First-principles data

HSE predicts that a (10-10)-oriented slab of ZrNi2Si (roughly 10 angstroms thick, using the ordered phase's crystallographic axes, outermost nickel atoms replaced by palladium) has a work function of 3.61 eV. r²SCAN predicts that a neutral Si vacancy (VSi) (site 1 of 10) in SnSi10C (Pm) (48 atoms/cell) has a mean outward shift of the defect site's first shell of neighbours of -0.305 Å and a largest shift of a host atom of 0.456 Å. GGA-PBEsol predicts that a neutral O vacancy (VO) (next to 3 Ti) in TiNbO4 (Pmma) (24 atoms/cell) has a density of states within about 0.4 eV of the Fermi level of 0.555 states/eV per atom, a spin polarisation near the Fermi level of 9.64 %, a net spin moment of the cell of 1.288 μB and a largest spin moment on one atom of 0.146 μB. HSE gives a neutral native In interstitial (In_i) in InHBr (C2/m) (36 atoms/cell) a calculated widest gap near the Fermi level of 1.945 eV and a calculated gap between filled and empty levels of 0.000 eV. HSE predicts that Ra4TeSH4 (Cmmm) has an elastic Debye temperature of 157.9 K. r2SCAN-L gives ScZrPtPd (F-43m) (remark: doubtful: it includes the strain energy of another functional's geometry) a formation energy of -0.90 eV per atom. rVV10 predicts that Br-site Te (TeBr) (site 2 of 2) in FeZrBr6 (C2/m) (substituted fraction x = 1/24) has a substitution energy of 2.21 eV. HSE predicts that O-site Cl (ClO) (site 1 of 4) in LaLuNb2O8 (P2) (substituted fraction x = 1/16) has a net spin moment of the cell of 1 μB and a largest spin moment on one atom of 0.452 μB. r²SCAN gives a neutral S vacancy (VS) (next to 1 Ag, 1 Sc and 2 Zr) in ScAgZrS4 (Imma) (28 atoms/cell) a calculated widest gap near the Fermi level of 0.969 eV and a calculated gap between filled and empty levels of 0.969 eV. WC gives a Rb2RuCl5Br(100) slab (I4mm) (thickness t = 14.1 Å) a density of states within about 0.2 eV of the Fermi level of 0.718 states/eV per atom, a spin polarisation near the Fermi level of -99.99 % and a largest spin moment on one atom of 1.449 μB. GGA-PBEsol gives Sr-site Eu (EuSr) in SrCaN4 (C2) (substituted fraction x = 1/4) a substitution energy of -0.76 eV. HSE predicts that a neutral Sb vacancy (site 2 of 2) in In2AsSb (P1) (32-atom cell) has a calculated widest gap near the Fermi level of 0.719 eV and a calculated gap between filled and empty levels of 0.000 eV. Measurements on InAs0.50Sb0.50 (alloy, zinc blende, F-43m) find a band gap of 0.11 eV (film, 5 K, magneto-infrared transmission).